In the lab, unstrained BeO (bromellite, P63mc) shows a highest zone-centre phonon of 1097 cm⁻¹ (Raman). We ran r2SCAN meta-GGA on wurtzite beryllium oxide ((10-10)-plane biaxial strain: +1%) (remark: without LO-TO splitting) and found that its highest phonon wavenumber at q = 0 (without LO–TO splitting) is 887 cm-1.
We ran r2SCAN meta-GGA on Nb2PtAu (P4/mmm) (remark: doubtful) and found that its density of states N(E) averaged over approximately EF ± 0.2 eV is 0.615 states/eV per atom and its mean Fermi speed is 4.809 10⁵ m/s.
When tetragonal InGaAl2Sb4 (P-4m2) (pressurized to 3 GPa) is calculated with DFT (PBEsol), the V/N is 29 A^3/atom.
We ran MS2 on rhombohedral Ge4SSeTe2 (R3m) (pressurized to 1.5 GPa) and found that its calculated lowest direct bandgap is 0.367 eV.
We ran MACE-MPA-0 (machine-learned potential) on orthorhombic TiRuW2N4 (Pmm2) and found that its lowest ω_opt(Γ) (< 0 if imaginary) is 46.20 cm-1.
When Ba2Mg3Zn (R-3m) is calculated with DFT (PBEsol), the density is 3.788 g/cm3, the average nearest-neighbor distance ⟨dNN⟩ is 3.348 Å, the unit-cell parameter a is 6.338 Å, the unit-cell parameter c is 15.61 Å and the ⟨d⟩ from the Zn site to its 6 NNs is 3.181 Å.
We ran vdW-DF2 on orthorhombic Sc3VO4Br4 (Fmm2) and found that its largest on-site spin moment is 1.808 μ_B.
When monoclinic La4S2TeSeH4 (C2/m) is calculated with r2SCAN meta-GGA, the E_form is -1.7 eV/atom.
We ran DSH on tetragonal PbPtO4 (I4_1md) (lattice fixed to that of SnPtO4) and found that its calculated E_gap is 3.0 eV.
We ran SevenNet-0 (machine-learned potential) on Ta2PtAl3 (P3m1) (remark: doubtful: it relaxed to a cell whose proportions differ from the given one's by over 8%) and found that its V/N is 17 A^3/atom.
When tetragonal InTl2 (I4/mmm) is calculated with vdW-DF-cx, the density of states N(E) averaged over approximately EF ± 0.2 eV is 0.455 states/eV per atom and the mean Fermi speed is 9.531 10⁵ m/s.
When La2CdSi2 (Immm) is calculated with DFT (PBEsol) (remark: without LO-TO splitting), the highest phonon wavenumber at q = 0 (without LO–TO splitting) is 339 cm-1.
We ran DFT (PBEsol) on monoclinic BiTeS (C2/m) and found that its arithmetic mean of the Voigt and Reuss shear moduli is 10.48 GPa, its Hill Young's modulus EH is 27.69 GPa, its ν (Hill average) is 0.322, its polycrystalline longitudinal sound velocity is 2.426 km s⁻¹, its speed of sound (shear waves, polycrystal) is 1.244 km s⁻¹ and its Debye temperature (elastic) is 133.3 K.
When HfZrS3Te (Cm) (-1.5% biaxial strain in the (100) plane) is calculated with rVV10, the density of states N(E) averaged over approximately EF ± 0.2 eV is 0.143 states/eV per atom, the energy relative to the unstrained structure is 4.559 meV per atom and the half-trace of the in-plane stress tensor (compression negative) is -1.872 GPa.
When rhombohedral Cs4BeSb2 (R-3m) (lattice fixed to that of Cs4BeAs2) is calculated with HSE06 hybrid DFT, the calculated lowest direct bandgap is 2.212 eV.
When hexagonal HfGaAl (P-6m2) is calculated with r2SCAN meta-GGA, the density is 8.890 g/cm3, the average nearest-neighbor distance ⟨dNN⟩ is 2.655 Å, the unit-cell parameter a is 4.334 Å, the unit-cell parameter c is 3.160 Å and the ⟨d⟩ from the Hf site to its 14 NNs is 2.988 Å.
We ran PET-MAD-S 1.6 (machine-learned potential) on cubic SiC2As4 (Pn-3m) (remark: without LO-TO splitting) and found that its highest phonon wavenumber at q = 0 (without LO–TO splitting) is 1111 cm-1.
Measurements on YTaO4 (P2/c) find a volume of 12.21 Å³/atom (diffraction). When tetragonal yttrium tantalate (P4/nbm) is calculated with r2SCAN meta-GGA, the V/N is 12 A^3/atom.
When tetragonal SrCa2Si (P4/mmm) is calculated with PET-OMat-S (machine-learned potential), the B0 is 23 GPa.
When Sr4Cu2N (I4/mmm) is calculated with r2SCAN meta-GGA, the density of states N(E) averaged over approximately EF ± 0.2 eV is 0.503 states/eV per atom.
Experiment gives PtZnC4N4 (P42/mcm) a = 5.359, c = 13.455 Å (single crystal, 291 K, single-crystal X-ray diffraction). When PtZnC4N4 (P42/mcm) is calculated with HSE06 hybrid DFT, the unit-cell parameter a is 5.444 Å, the unit-cell parameter c is 13.28 Å, the density is 3.077 g/cm3 and the average nearest-neighbor distance ⟨dNN⟩ is 1.315 Å.
When Y2IrSi (Amm2) (-2% uniaxial strain along [001]) is calculated with HSE06 hybrid DFT, the density of states N(E) averaged over approximately EF ± 0.2 eV is 0.497 states/eV per atom, the mean Fermi speed is 3.866 10⁵ m/s, the energy relative to the unstrained structure is 2.338 meV per atom and the uniaxial stress σ (positive in tension) is -1.634 GPa.
Experiment gives Ca3Ti2O7 (Cmc21) a formation enthalpy of -3999.1 kJ/mol, or -3.454 eV/atom (298 K). When tetragonal Ca3Ti2O7 (I4/mmm) is calculated with HSE06 hybrid DFT, the E_form is -3.2 eV/atom.
When WSSe (Cm) is calculated with r2SCAN+rVV10, the V/N is 19 A^3/atom.
When MnCoNiCd (F-43m) is calculated with HSE06 hybrid DFT, the calculated E_gap is 0.0 eV.
When tetragonal CuRh3 (I4/mmm) is calculated with DFT (PBEsol) (remark: without LO-TO splitting), the highest phonon wavenumber at q = 0 (without LO–TO splitting) is 255 cm-1.
When cubic Ta3In (Pm-3n) is calculated with PBEsol+SOC, the density of states N(E) averaged over approximately EF ± 0.2 eV is 1.503 states/eV per atom.
We ran HSE06 hybrid DFT on tetragonal MoNi2Ga (P4/mmm) and found that its B0 is 217 GPa.
When monoclinic Si3C (C2/m) ((001)-plane biaxial strain: -1.5%) is calculated with r2SCAN meta-GGA, the lowest ω_opt(Γ) (< 0 if imaginary) is 48.78 cm-1.
We ran HSE06 hybrid DFT on orthorhombic Sc9Hf2Zr (Immm) (-0.75% [010] uniaxial strain) and found that its density of states N(E) averaged over approximately EF ± 0.4 eV is 1.240 states/eV per atom, its energy relative to the unstrained structure is 0.168 meV per atom and its uniaxial stress σ (positive in tension) is -0.307 GPa.
When monoclinic HgPO2I (P2_1/m) is calculated with rVV10 (remark: doubtful: it relaxed to a cell whose proportions differ from the given one's by over 8%), the E_form is -1.0 eV/atom.
Measurements on unstrained CdGeP2 (chalcopyrite, I-42d) find a band gap of 1.72 eV. We ran HSE06 hybrid DFT on cadmium germanium phosphide chalcopyrite ((110)-plane biaxial strain: -3%) and found that its calculated lowest direct bandgap is 1.623 eV, its energy relative to the unstrained structure is 18.79 meV per atom and its half-trace of the in-plane stress tensor (compression negative) is -4.510 GPa.